First-principles data

At the r2SCAN+rVV10 level, Ge₅Te₆ (R-3m) shows a density of states within about 0.4 eV of the Fermi level of 0.453 states/eV per atom. At the LDA level, Sr3Mg2Li2As4 (P-3m1) shows a computed band gap of 1.0 eV. At the HSE06+D3 level, C₁₀H₆Te₂ (P-1) shows an electron effective mass of 1.78 electron masses. At the HSE06 level, Sr5N2Se2 (C2/m) (at 4 GPa) shows a computed band gap of 1.7 eV. According to PBEsol, Cs₂SCl₄Br₂ (I4/mmm) has an electron effective mass of 0.52 electron masses. At the r2SCAN level, Mg₃GaN₃ (P6₃/mmc) shows an elastic constant C13 of 52.93 GPa, an elastic constant C33 of 241.8 GPa, an elastic constant C44 of 17.13 GPa, a Poisson's ratio (Hill average) of 0.362, a longitudinal speed of sound in a polycrystal of 6.701 km/s and a transverse speed of sound in a polycrystal of 3.115 km/s. According to HSE06, BeCd₃Te₄ (I-42m) has a volume of 31 Å³ per atom. According to B1WC, Sc2Te3 (R-3c) has a volume of 29 Å³ per atom. In the lab, Sc2Te3 (Fddd) shows a volume of 29.41 Å³/atom (298 K, diffraction). At the r2SCAN level, Fe₇Co₃PdNi₃ (P4mm) (applied [001]–[100] shear of +1.8%) shows a density of states within about 0.4 eV of the Fermi level of 0.695 states/eV per atom, a spin polarisation near the Fermi level of -59.74 % and a largest spin moment on one atom of 3.010 μB. At the r2SCAN+D3(BJ) level, C₁₈H₁₀Br₂O₂S₂ (P2₁/c) shows a formation energy of -0.1 eV per atom. At the PBEsol level, Hf₂FeCo₂ (Immm) shows a density of states within about 0.2 eV of the Fermi level of 1.024 states/eV per atom, a spin polarisation near the Fermi level of -17.77 % and a largest spin moment on one atom of 1.986 μB. According to HISS+SOC, Ta₄Cr₂C₃ (P3m1) has a computed band gap of 0.0 eV.